Computed values

Experimentally, B2Ti (P6/mmm) has a volume of 8.55 Å³/atom (diffraction).
Q: What does HSE06 give for AlB2-type B2Ti?
A: The average volume per atom is 8.4 Å³/atom.

Q: What does PBEsol give for As2Sc3Se (C2/m) (C2/m configuration)?
A: The average volume per atom is 19.8 Å³/atom.

Task: estimate the r²SCAN result for As4Ni2Pd2TiZr2 (Pm) (-1.5% (001) biaxial strain).
Answer: average volume per atom 16.3 Å³/atom

Q: What does rMS-RPBEl give for Cr2Nb6Sn (Imm2)?
A: The average volume per atom is 16.8 Å³/atom.

Task: estimate the r²SCAN result for Ba3Mn2FeO9 (P3m1).
Answer: average volume per atom 12.2 Å³/atom

Task: estimate the OFR2 result for Ir3Mn (Pm-3m).
Answer: average volume per atom 13.6 Å³/atom

Task: estimate the HSE06 result for CuGe2Rb (P42/mmc) (remark: doubtful: two programs disagree under PBEsol).
Answer: average volume per atom 47.2 Å³/atom

Q: What does r²SCAN+D3(BJ) give for hexachlorobenzene (C6Cl6) (+0.5% (100) biaxial strain)?
A: The average volume per atom is 18.4 Å³/atom.

In the lab, YS (Fm-3m) shows a volume of 20.65 Å³/atom (diffraction).
Task: estimate the PBEsol result for rock-salt YS (Fm-3m).
Answer: average volume per atom 20.3 Å³/atom

Q: What does r²SCAN give for trirutile Bi2MgO6 (+3% [110] uniaxial strain)?
A: The average volume per atom is 13.1 Å³/atom.

Q: What does LDA give for LaN2 (Fm-3m)?
A: The average volume per atom is 15.4 Å³/atom.

Task: estimate the MACE-MPA-0 (machine-learned potential) result for Co2PtSi4Ti (Pm).
Answer: average volume per atom 13.5 Å³/atom

Task: estimate the r²SCAN result for CoF6Ga (R-3) (5 GPa).
Answer: average volume per atom 10.6 Å³/atom

Task: estimate the PET-MAD-S 1.6 (machine-learned potential) result for Cu2ZnGeS4 (Ama2) (-3% biaxial strain in the (001) plane).
Answer: average volume per atom 18.1 Å³/atom

Q: What does PBEsol give for Ga2MgTe4 (Ama2)?
A: The average volume per atom is 31.6 Å³/atom.

Measurements on Nb3Se4 (P63/m) find a volume of 21.48 Å³/atom (diffraction).
Q: What does r²SCAN give for Nb3Se4 (P63/m)?
A: The average volume per atom is 22.0 Å³/atom.

Q: What does PBEsol give for FePt9V2 (P4/mmm)?
A: The average volume per atom is 14.4 Å³/atom.

Q: What does LDA give for CuSbSn (F-43m)?
A: The average volume per atom is 21.8 Å³/atom.

Experimentally, CH6N4O4 (P21/c) at ambient pressure has a volume of 9.09 Å³/atom (296 K, diffraction).
Task: estimate the rVV10 result for CH6N4O4 (P21/c) (6 GPa).
Answer: average volume per atom 7.4 Å³/atom

Q: What does r²SCAN give for Mn2PbSeTe2 (P3m1) (remark: not the ground state)?
A: The average volume per atom is 33.7 Å³/atom.

Q: What does r²SCAN give for Ge7Si5 (Pm)?
A: The average volume per atom is 21.6 Å³/atom.

Q: What does r²SCAN give for Na3Ba2SrAsSb2 (Amm2)?
A: The average volume per atom is 32.8 Å³/atom.

Task: estimate the PET-MAD-S 1.6 (machine-learned potential) result for B2In2Ru3 (Cmmm).
Answer: average volume per atom 13.1 Å³/atom

Task: estimate the MACE-MPA-0 (machine-learned potential) result for WTi3O8 (Immm).
Answer: average volume per atom 11.1 Å³/atom